Simulation summary

tetragonal In2Mg6Ca [P4/mmm] by PBEsol → density 3.112 g/cm³, mean distance to the nearest neighbour 2.992 Å, lattice constant a 4.530 Å, lattice constant c 10.81 Å, mean distance from the Ca site to its 16 nearest neighbours 3.695 Å
Cs2Li2SeTe [P4mm] by PBEsol → formation energy -1.13 eV per atom
y-Y2Si2O7 by r2SCAN → mean distance from Si to its 4 nearest neighbours 1.627 Å
rhombohedral PdCu2Ir2 [R-3m] by HSE03 → density of states within about 0.2 eV of the Fermi level 0.612 states/eV per atom
rhombohedral ZnNiBa2 [R3m] by HSE06 → calculated band gap 0.00 eV
rhombohedral CoV2C [R3m], constrained to the V2IrC lattice by MS2 (remark: doubtful) → net magnetic moment 0.26 μB per atom
monoclinic TlBi2O4F [C2/m] by SevenNet-0 (machine-learned potential) → volume 15.1 Å³ per atom
monoclinic LuHTeSe [Pm], constrained to the YHTeSe lattice by HSE06+D3 → calculated smallest direct gap 2.291 eV
V2MoCr [Fm-3m] by LDA → bulk modulus 257 GPa
fluorite ThO2, uniaxial strain ∥ [111]: -2.25% by MS0 → volume 14.4 Å³ per atom [observed: unstrained ThO2 (Fm-3m): volume 14.57 Å³/atom (diffraction)]
tetragonal Fr2GeCl4 [I4/mmm] by HISS → elastic Debye temperature 141.6 K
LaCuGe [P-6m2] by PBEsol → volume 21.3 Å³ per atom
tetragonal PtMo [P4/mmm] by PET-OMAD-S (machine-learned potential) → shear modulus (Hill average) 155.3 GPa, Young's modulus (Hill average) 394.2 GPa, elastic constant C11 555.9 GPa, elastic constant C12 130.2 GPa, elastic constant C13 180.5 GPa, elastic constant C33 467.3 GPa
ZrPd2Au [Fmmm] by HSE06 → density of states within about 0.4 eV of the Fermi level 0.267 states/eV per atom
tetragonal Cu2BaO2 [I4_1/amd] by r2SCAN+D4 (remark: without LO-TO splitting) → highest zone-center phonon frequency 614 cm⁻¹
orthorhombic Bi2Sr2O7 [Imma], biaxially strained by -0.5% in the (010) plane by r2SCAN (remark: without LO-TO splitting) → highest zone-center phonon frequency 688 cm⁻¹